Computed values

- Zr$_5$Pt$_3$ in P6$_3$/mcm: r2SCAN meta-GGA volume per atom 20 Å3/atom
- CuNbO$_3$ in R3c: HSEsol volume per atom 11 Å3/atom [experimental value: CuNbO3 (C2/m): volume 13.54 Å³/atom (diffraction)]
- nickel metasilicate in C2/c: r2SCAN+U volume per atom 11 Å3/atom
- Th6Mn23-type Y$_6$Fe$_{23}$: r2SCAN meta-GGA volume per atom 15 Å3/atom [experimental value: volume 15.35 Å³/atom (diffraction)]
- NbOBr$_2$Cl in P-42$_1$m: r2SCAN+rVV10 volume per atom 25 Å3/atom
- Zr$_3$AsTe$_3$ in P6$_3$/m: r2SCAN meta-GGA volume per atom 29 Å3/atom
- MgNi$_8$Co$_3$(PO$_4$)$_8$ in P1: r2SCAN+U volume per atom 11 Å3/atom
- Ni(NO$_3$)$_2$·2H$_2$O in P2$_1$/c: r2SCAN+U+rVV10 volume per atom 9 Å3/atom
- Co$_2$Ge$_3$ in C2/c: r2SCAN meta-GGA volume per atom 15 Å3/atom
- Li$_4$Mn$_3$Cl$_{10}$ in Cm: r2SCAN+U+rVV10 volume per atom 21 Å3/atom
- LiCo2Ga in I4/mmm: r2SCAN meta-GGA volume per atom 12 Å3/atom
- Nd$_3$Cu$_4$Ge$_4$ in Immm: r2SCAN meta-GGA volume per atom 19 Å3/atom
- carbon diselenide in I-42d, NM calculation: r2SCAN meta-GGA volume per atom 19 Å3/atom
- Cu2CdSnSe2S2 in Fmm2: r2SCAN meta-GGA volume per atom 23 Å3/atom
- calcite-type indium(III) borate in R-3c: r2SCAN meta-GGA volume per atom 10 Å3/atom [experimental value: volume 10.36 Å³/atom (296 K, diffraction)]
- Cu$_2$ZnSiTe$_4$ in I-4: r2SCAN+rVV10 volume per atom 26 Å3/atom
- OsSbTe in P2$_1$/c: r2SCAN meta-GGA volume per atom 22 Å3/atom
- CoTe$_7$S$_7$O$_{29}$(SO$_3$) in P1: r2SCANh volume per atom 15 Å3/atom
- CoNiAl$_2$ in P4/mmm: r2SCAN meta-GGA volume per atom 12 Å3/atom
- ScW15Rh48 in Fmm2: r2SCAN meta-GGA volume per atom 14 Å3/atom
- VAs in P63/mmc: r2SCAN+rVV10 volume per atom 16 Å3/atom
- zinc dinitrate in Pa-3: r2SCAN meta-GGA volume per atom 12 Å3/atom
- lithium metavanadate in P-1: r2SCAN meta-GGA volume per atom 12 Å3/atom
- cubic perovskite strontium ferrate(IV) in Pm-3m: r2SCAN meta-GGA volume per atom 11 Å3/atom
- Ru3Rh4 in I4/mmm: r2SCAN meta-GGA volume per atom 14 Å3/atom
- KAg3Te2 in P-1, no spin: r2SCAN+rVV10 volume per atom 27 Å3/atom [experimental value: KAg3Te2 (C2/m): volume 27.66 Å³/atom (diffraction)]
- ordered Zr$_{0.5}$Ti$_{0.5}$O$_2$ in P2/c, NM calculation: r2SCAN+rVV10 volume per atom 11 Å3/atom
- trirutile LiNbWO$_6$: r2SCAN meta-GGA volume per atom 11 Å3/atom [experimental value: volume 11.29 Å³/atom (diffraction)]
- double perovskite Ba2MgWO6 in Fm-3m: r2SCAN meta-GGA volume per atom 13 Å3/atom [experimental value: volume 13.32 Å³/atom (diffraction)]
- Be35PdSe36 in Cm: r2SCAN meta-GGA volume per atom 18 Å3/atom
- HgPb4 in R-3m: r2SCAN+rVV10 volume per atom 29 Å3/atom
- Lu2SI2 in P-3m1: r2SCAN+rVV10 volume per atom 28 Å3/atom